{"compound": "Ni2Pd2In5Bi", "space_group": "P3m1, trigonal", "method": "DFT-HSE06", "volume per atom [Å^3/atom]": 19.6}
{"compound": "SrCaFeSnO6", "space_group": "F-43m", "method": "DFT-r2SCAN", "volume per atom [Å^3/atom]": 12.2}
{"compound": "Lu3Rh2Pt", "space_group": "P4/mmm, tetragonal", "method": "WC", "volume per atom [Å^3/atom]": 18.6}
{"compound": "Sb2Se2Te", "space_group": "R-3m, rhombohedral", "system": "0.5 GPa", "method": "optB88-vdW", "volume per atom [Å^3/atom]": 29.1, "measured": "Sb2Se2Te (R3m) at ambient pressure: volume 28.79 Å³/atom (diffraction)"}